Calculated properties

compound	space group	case	functional	remark	result	measured
MgBaO2	P3_121	-	PBEsol+D3	without LO-TO splitting	top zone-centre optical mode 641 cm⁻¹	-
In2Au	Fm-3m	uniaxial strain ∥ [111]: +1.6%	r2SCAN	-	average volume per atom 23.8 Å³ per atom	unstrained In2Au (Fm-3m): volume 22.91 Å³/atom (diffraction)
Ga3In3Al2N8	P3m1	-	r2SCAN	-	calculated E_g 0.65 eV	-
MoCs2O2S2	C2/c	under biaxial strain of -3.6% in the (001) plane, other dimensions fixed	B1WC	-	calculated E_g 3.26 eV	-
AlZn2Mo	P4/mmm	[100], [001] shear strain component = +4.5%	HSE06	-	lowest zone-centre optic mode frequency (negative when imaginary) 166.0 cm⁻¹	-
BeMg3S4	R-3m	-	optPBE-vdW	-	average volume per atom 16.5 Å³ per atom	-
CrSn4	Im-3m	-	LDA	-	magnetic moment per atom 0.50 μ_B/atom	-
AlP	P42/mnm	+3% biaxial strain in the (100) plane	PET-OMat-S+D3(BJ) (machine-learned potential)	-	average volume per atom 21.5 Å³ per atom	-